Computed values

Compound & Space group & Case & measured & Theory & Remark & Volume per atom [Å3/atom] \\
\hline
ZnHgS$_2$ & P3m1 & - & - & HSE & - & 23 \\
InGa$_2$Sb$_3$ & P6$_3$mc & - & - & N12 & - & 31 \\
HfZrIn & P4/nmm & - & - & HSE & - & 23 \\
Cs2SrPb2Se4 & C2/m & -0.5% biaxial strain in the (001) plane & - & LDA & - & 34 \\
Sr$_3$Bi$_2$O$_8$ & R$\bar{3}$m & - & - & r²SCAN & - & 17 \\
zircon-type titanium orthosilicate & - & - & - & r²SCAN & - & 10 \\
RhNi$_2$Co$_3$ & P4/mmm & - & - & r2SCAN+rVV10 & - & 11 \\
GaGeSi$_6$ & R3 & - & - & r²SCAN & - & 19 \\
Nb$_3$Rh & Pm$\bar{3}$n & under biaxial strain of +1.5% in the (001) plane & unstrained Nb3Rh (Pm-3n): volume = 16.73 Å³/atom (diffraction) & PET-MAD-S 1.6 (machine-learned potential) & - & 17 \\
ThGeSe & I4/mmm & - & - & MACE-MPA-0 (machine-learned potential) & - & 24 \\
RbK2TlBr4 & P2/m & +2.4% biaxial strain in the (001) plane & - & MACE-MPA-0 (machine-learned potential) & - & 40 \\
Sr$_2$CuO$_4$ & I4/mmm & external pressure of 8 GPa & - & PET-MAD-S 1.6 (machine-learned potential) & - & 12 \\
NiCu3In2 & P-3m1 & - & - & GGA-PBEsol & - & 14 \\
Mg$_4$Mn$_4$Si$_3$Ge & I4mm & - & - & PET-OMat-S (machine-learned potential) & not the ground state & 16 \\
MgLaSn & P6$_3$/mmc & - & - & OFR2 & - & 27 \\
La$_2$Y$_2$PSbBi$_2$ & P2/m & under biaxial strain of -2.4% in the (100) plane & - & LDA & - & 29 \\
HfTiSe$_4$ & P2/m & external pressure of 2 GPa & - & optB88-vdW & - & 23 \\
NiAg$_8$ & I4/mmm & - & - & GGA-PBEsol & - & 16 \\
Co7Au & Fm-3m & - & - & HSE & - & 13 \\
GaAl2N3 & I4/mmm & -1.6% biaxial strain in the (001) plane & - & GGA-PBEsol & - & 9 \\
Ta$_6$GeSi$_2$ & P$\bar{6}$2m & - & - & r²SCAN & - & 16 \\
CsRb$_5$Cl$_2$Br$_4$ & C2/m & - & - & GGA-PBEsol & - & 39 \\
TiTaCo$_2$Si$_2$ & Amm2 & under biaxial strain of -2.4% in the (010) plane & - & r2SCAN+SOC & - & 13 \\
InGaBSb$_3$ & Cc & - & - & HISS & - & 26 \\